Formula  Space group  System  Method  Atomic volume [A^3/atom]  experimental value
Al1 Mn1  Pm-3m, No. 221  +0.75% [111] uniaxial strain  TM  12.5  -
S6 V5  P-31c, No. 163  -  PET-OMat-S (machine-learned potential)  14.9  -
Ni4Ag5  I4/mmm  -  MACE-MPA-0 (machine-learned potential)  14.9  -
Ag2 Al1 Cl6 Na1  R3, No. 146  -  PBEsol  21.9  -
Fe3 Ni1 Pt2  C2/m, No. 12  at 9 GPa  HSE06  13.0  -
C5H5BrNO4Re  P-1, No. 2  at 2 GPa  rVV10  11.2  C5H5BrNO4Re (P-1) at ambient pressure: volume 12.58 Å³/atom (293 K, diffraction)
Cs2NiRhS4  P2/c  -  HSE12  22.2  -
Ag2 Cd1 S1 Se3 Ti1  Amm2, No. 38  -  r2SCAN  25.8  -
Lu3 Sb4 Sc1  Pm-3m, No. 221  +3% [111] uniaxial strain  LDA  25.6  -
C1 Fe2 Ge2 Hf1 Y1  Cm, No. 8  at 2.5 GPa  r2SCAN  14.6  -
Pd1 Si2  Fm-3m, No. 225  -  PET-MAD-S 1.6 (machine-learned potential)  16.0  -
MgZnSSe  R3m  -  CHGNet 0.3.0+D3(BJ) (machine-learned potential)  22.6  -
Mn4 Nb1 Zr1  F-43m, No. 216  spin-parallel state  PBEsol  13.3  -
Co5 Ni3  I-4m2, No. 119  -  PBEsol  10.4  -
Co4 Cu1 Ta1  F-43m, No. 216  +3% biaxial strain parallel to (001)  PBEsol  11.9  -
SnGeSi4C4  Cm  -  r2SCAN  13.1  -
C  C2/m, No. 12  -1% [100] uniaxial strain  r2SCAN  6.0  unstrained C (Fd-3m): volume 5.67 Å³/atom (313 K, diffraction)
Pd3Nb2S8  P-3m1  -  SCAN+rVV10  24.0  -
Au7Cu  I4/mmm  -  PET-OMat-S (machine-learned potential)  17.2  -
MgY2  I4/mmm  -  PBEsol  28.1  -
Ba1 In8 Ni2 Rh4 Sr1  P2/m, No. 10  -  HSE06  21.8  -
HfFeCoSi  P4222  -  PBEsol  12.7  -
Ag1 F2 H1  P63/mmc, No. 194  -  MACE-MPA-0 (machine-learned potential)  15.2  -
Ca1 Ni1 O2  P4/mmm, No. 123  -  r2SCAN  11.4  -